[HSE06+D3(BJ)] Bi4Sc4Se8TeS3 in Pm, on the lattice of Bi4As4Se8TeS3: calculated minimum direct energy gap = 1.289 eV
[r²SCAN] YAlGeO₅ in Pbam: maximum distance from Ge to its first-shell neighbors = 1.908 Å
[TM] Hf-Rh compound HfRh in P4/mmm: formation energy per atom = -0.82 eV per atom [measured: HfRh (Pm-3m): formation enthalpy -191.6 kJ/mol (experimental value quoted from Topor and Kleppa)]
[TASK] Fe-In compound Fe₂In₃ in P3̄m1: calculated band gap = 0.00 eV
[PBEsol+DMFT] Mn-Ru-Ga compound MnRu₅Ga₄ in P4/mmm: calculated band gap = 0.00 eV
[GGA-PBEsol] CuFeO2 in C2/m, +2.4% biaxial strain in the (001) plane, other dimensions held (remark: doubtful): strain energy = 6.834 meV/atom
[AM05] CrCu2ZnN in P4/mmm: density of states within about 0.2 eV of the Fermi energy = 0.515 states/eV per atom, spin polarization near the Fermi level = 25.22 %, highest spin moment of any atom = 1.337 μB
[r²SCAN] Rb3OsSe4 in I4/mmm (remark: doubtful): formation energy per atom = -0.62 eV per atom
[HSE06+D3] C₆H₁₀S₂ in P2₁/c: calculated minimum direct energy gap = 4.742 eV, mh* (harmonic average over directions) = 1.471 m₀
[PBEsol+DMFT] W-Co compound WCo₅ in Cmmm, (001) in-plane biaxial strain of +2.4%, no out-of-plane cell relaxation: long-time d-shell moment in the paramagnet (maximum over sites) = 0.487 μB, maximum short-time (τ = 0) d-shell moment = 1.536 μB, ratio of the quasiparticle effective mass to the band mass = 1.748
[r²SCAN] Co-Pt-Cu-Al compound CoPtCu₂Al₄ in P4mm (remark: doubtful: it relaxed to a cell whose proportions differ from the given one's by over 8%): magnetization M = 0.11 μ_B/atom
[GGA-PBEsol] Li₂HgGeS₂Se₂ in Fmm2, +1% isotropic strain within the (001) plane (remark: doubtful): mh* (harmonic average over directions) = 0.483 m₀